First-principles data

We ran HSE06@PBE on a sheet of Hf3ZrS4Se4 (P3m1) (2-layer-thick film) and found that its calculated E_g (direct) is 1.442 eV.
We ran AM05 on the (0 0 1) TiN surface (slab thickness = 10.5 Å) and found that its calculated bandgap is 0.00 eV. Experimentally, bulk TiN (rock-salt (B1), Fm-3m) has a band gap of 0 eV (a metal, no gap).
When the (1 0 0) Pd4S surface (P-421c) (slab thickness = 7.7 Å) is calculated with PBE+rVV10L, the density of electronic states g(E) within roughly 0.2 eV on either side of the Fermi level is 0.637 states/eV per atom.
When tetragonal SrTiO3 (I4/mcm) is calculated with CHGNet 0.3.0 (machine-learned potential), the V/N is 12.3 Å^3/atom. In the lab, it shows a volume of 11.84 Å³/atom (diffraction).
When the As_Se defect (next to 3 Hf) in HfTaSe4 (P-3m1) (sublattice concentration 1/16) is calculated with r2SCAN+rVV10 (remark: doubtful: it includes the strain energy of another functional's geometry), the ΔE_sub is 1.96 eV.
We ran PBE on a (100) film of VO2 (thickness ≈ 11 Å) and found that its work function is 5.74 eV.
When a (010) film of CrAs (about 7 Å thick) is calculated with LDA, the work function is 4.99 eV.
We ran r²SCAN on WN (P63mc) and found that its density of electronic states g(E) within roughly 0.4 eV on either side of the Fermi level is 0.653 states/eV per atom.
We ran PBEsol on the neutral Vac_Cl defect in Cs2CoNiCl6 (P-3m1) (relative to the pure elements, supercell of 30 atoms) (remark: doubtful: it includes the strain energy of another functional's geometry) and found that its defect formation enthalpy ΔH_f is 2.19 eV.
When the (1 1 0) BaSrBiCl surface (P4/mmm) (slab thickness = 6.6 Å) is calculated with PBE+D3(BJ), the calculated E_g (direct) is 0.819 eV.
We ran PBEsol+D3(BJ) on In6Al4As8SbP (P1) (remark: doubtful: it includes the strain energy of another functional's geometry) and found that its In3Al2As4Sb–In3Al2As4P mixing energy (Cm endmembers as reference) is 1.509 meV/atom.
When a neutral W-on-Te antisite in a sheet of WTe2 (36-atom cell) is calculated with PBE, the vertical height h between the lowest and highest atoms is 3.869 Å, the mean outward relaxation of the nearest neighbours around the defect is 0.223 Å and the displacement d_max of the most displaced host atom is 0.247 Å.
When a neutral Nb vacancy in NbWSe4 (P-6m2) (54-atom cell, from the pure elements) is calculated with r2SCAN+D3(BJ), the defect formation enthalpy ΔH_f is 4.89 eV.
When the (0 1 0) orthorhombic ZnSiN2 surface (slab thickness = 9.4 Å) is calculated with HSE06@PBE, the electron affinity χ is 3.15 eV.
We ran HSE06 on the (100) surface of ZrO2 (P42/nmc) (7.2 Å film) and found that its calculated bandgap is 5.14 eV. Measurements on bulk ZrO2 (tetragonal, P42/nmc) find a band gap of 5.8 eV.
When chalcopyrite LiInTe2 is calculated with CHGNet 0.3.0 (machine-learned potential), the V/N is 33.8 Å^3/atom.